DFT results

Lu4Ba3O9 (R3), uniaxial strain ∥ [1-100]: +1.5%
functional: r²SCAN
unit cell dimension a: 6.058 angstrom
unit cell dimension c: 24.81 angstrom
density: 8.018 g/cm3
mean nearest-neighbor separation: 2.274 angstrom
shortest Ba–X distance (X in the first shell): 2.692 angstrom
maximum distance from Ba to its first-shell neighbors: 2.769 angstrom
experiment: unstrained Lu4Ba3O9 (R3): a = 6.03, c = 24.753 Å (diffraction)

AlScYN3 (P3m1)
functional: GGA-PBEsol
unit cell dimension a: 3.180 angstrom
unit cell dimension c: 7.704 angstrom
density: 4.992 g/cm3
mean nearest-neighbor separation: 2.210 angstrom
shortest N–X distance (X in the first shell): 2.142 angstrom
maximum distance from N to its first-shell neighbors: 2.341 angstrom